First-principles data

crystal & symmetry & case & method & remark & calculated minimum vertical gap between the valence and conduction bands [eV] & experimental value \\
\hline
corundum (Al$_2$O$_3$) & - & - & vdW-DF2 & - & 5.74 & band gap 9.1 eV (corundum, 300 K, normal-incidence specular reflectance) \\
Na2CdGe2S6 & Cc & on the r2SCAN structure & evGW0 & - & 4.31 & - \\
InNaTe$_2$ & I4/mcm & at the r2SCAN+rVV10 geometry & G₀W₀@r2SCAN & - & 1.88 & - \\
α-O$_3$SiSr & - & - & MS2 & - & 5.06 & - \\
antifluorite Rb$_2$S & Fm$\bar{3}$m & - & HSE06+D3 & - & 3.56 & - \\
hexagonal GaN & - & at the r2SCAN geometry & PBE0 & - & 3.88 & band gap 3.44 eV (wurtzite, 300 K) \\
Ba$_2$BiInS$_5$ & Cmc2$_1$ & - & optB88-vdW & - & 1.67 & - \\
CsErZnSe3 & Cmcm, orthorhombic & on the r2SCAN+rVV10 structure & mTASK & 4f levels left out & 3.77 & optical gap 2.56 eV (for the face normal to the 10.9 Å axis, at an unstated temperature, by optical absorption, on a single crystal) \\
B$_3$Cd$_4$LuO$_{10}$ & Cm & at the r2SCAN geometry & LC-ωPBE & - & 9.45 & - \\
CsCl-type CsAu & Pm-3m & on the r2SCAN structure & an optimally tuned hybrid with spin-orbit coupling & - & 1.86 & - \\
scheelite F$_4$LiY & - & - & PBEsol & - & 8.03 & optical gap 10.5 eV (host band transition energy) \\
RbTbSe2 & R-3m & on the r2SCAN+rVV10 structure & an optimally tuned hybrid & 4f levels left out & 4.27 & - \\